First-principles data

AlB2-type ScB2 by PBEsol => average DOS within approximately ±0.2 eV of the Fermi level 0.307 states/eV per atom, average electron speed at the Fermi level 6.063 10⁵ m/s
iron cobalt silicide Fe3Co3Si2 in R3m, -4.5% isotropic strain within the (0001) plane by PBEsol (remark: doubtful) => average DOS within approximately ±0.2 eV of the Fermi level 0.566 states/eV per atom, spin polarisation in the vicinity of the Fermi level -22.92 %
Co2AgAl3 in Cm by PBEsol => mean atomic volume 13.2 Å³ per atom
GeSi2 in C2/m, -3% isotropic strain within the (001) plane by Tersoff (force field) => mean atomic volume 19.9 Å³ per atom
HfZrIrP in Pm by MACE-MPA-0 (machine-learned potential) => bulk modulus 163 GPa
In3GaSbAs3 in R3m by PET-OMat-S (machine-learned potential) => mean atomic volume 29.7 Å³ per atom
aluminum tantalum oxide AlTaO4 in Pnc2 by SevenNet-0 (machine-learned potential) => E_form -2.92 eV/atom
Sb2Se2Te in R3m by LDA => mean atomic volume 27.4 Å³ per atom [measured: volume = 28.79 Å³/atom (diffraction)]
molybdenum rhenium selenide MoReSe4, two-dimensional crystal by PBEsol => average DOS within approximately ±0.2 eV of the Fermi level 0.472 states/eV per atom
Li2FeCoP2 in P-4m2 by PBE => average DOS within approximately ±0.2 eV of the Fermi level 0.239 states/eV per atom
SrCd3O4 in Pm-3m by PET-OMat-S (machine-learned potential) => longitudinal sound velocity vl (polycrystalline) 5.012 km s⁻¹, shear sound speed (polycrystalline) 2.673 km s⁻¹, Debye temperature ΘD from the average sound velocity 363.3 K
intermetallic Ru3Co2Al5 in P2/m, uniaxial strain ∥ [100]: +1% by SevenNet-0 (machine-learned potential) => mean atomic volume 13.0 Å³ per atom
Cu6SbAsSe8 in Amm2, -0.75% isotropic strain within the (001) plane by optB88-vdW => mean atomic volume 23.4 Å³ per atom
titanium tantalum silicide TiTaSi4 in Amm2 by PET-OMat-S (machine-learned potential) => mean atomic volume 14.7 Å³ per atom
molybdenum selenide MoSe2, two-dimensional crystal by PBEsol => calculated smallest direct gap 1.584 eV
WTaCAl in R3m by PW91 => calculated band gap 0.00 eV
barium calcium hafnium oxide BaCaHf2O6 in P4/mmm by PBE (remark: doubtful: it includes the strain energy of another functional's geometry) => E_form -3.38 eV/atom
ordered Ge2.5Si0.5N4 in R-3m, +2% isotropic strain within the (10-10) plane by HSE06@PBE => calculated band gap 3.01 eV
Pb2ZrCrO6 in Pmm2 by PBE+U => a 5.655 Å, unit cell dimension b 5.672 Å, c-axis length 4.334 Å
SrCdS2O8 in Amm2 by PBEsol+D3(BJ) (remark: doubtful) => harmonic mean of the directional hole effective masses 3.247 m₀
lutetium manganese tin germanide LuMn6Sn4Ge2 in P6/mmm by optB86b-vdW (remark: doubtful: it includes the strain energy of another functional's geometry) => E_form -0.23 eV/atom
TaMoSe4, sheet, +3% uniaxial strain in its plane, at right angles to a shortest lattice vector by PBEsol => calculated band gap 0.00 eV
In3Ga2N5 in R-3m by PBE (remark: doubtful: the gap is so narrow that the bands may be inverted) => harmonic mean of the directional hole effective masses 0.649 m₀
DyNi2As4 in Fddd by PBE (remark: 4f levels left out) => calculated band gap on the k-point mesh, which may exceed the true gap (0 if below 0.1 eV) 0.00 eV
mercury telluride HgTe in F-43m, uniaxial strain ∥ [001]: +2.4% by revPBE+D3(BJ) => mean atomic volume 35.1 Å³ per atom [measured: unstrained HgTe (F-43m): volume = 33.70 Å³/atom (diffraction)]
Cr5Ag7O12 in C2 by PBE+U => mean atomic volume 12.0 Å³ per atom
intermetallic La2Ag3Pd3Al4 in Amm2 by MACE-MPA-0 (machine-learned potential) => VRH shear modulus G 39.25 GPa, Hill-averaged Young's modulus 101.9 GPa, Poisson's ratio νH in the Hill approximation 0.298, longitudinal sound velocity vl (polycrystalline) 4.342 km s⁻¹, shear sound speed (polycrystalline) 2.329 km s⁻¹, Debye temperature ΘD from the average sound velocity 286.8 K
ordered Sn0.4Ge0.6 in R-3m, +1.6% biaxial strain parallel to (0001), zero out-of-plane strain by GFN1-xTB (tight binding) => ΔE vs. the undeformed cell 6.169 meV atom⁻¹, mean in-plane stress (negative in compression) 2.155 GPa
intermetallic CoAgCu in Imm2 by PBEsol => E_form 0.36 eV/atom
Ti2PtNiGe2 in P-4m2 by PBE => harmonic mean of the directional hole effective masses 0.731 m₀
strontium lutetium aluminum germanide SrLuAl4Ge4 in P2/m, +2.4% isotropic strain within the (001) plane by PBE (remark: doubtful) => ΔE vs. the undeformed cell 8.921 meV atom⁻¹
ordered Ge0.25Si0.75C in P3m1 by GFN1-xTB (tight binding) => harmonic mean of the directional hole effective masses 1.093 m₀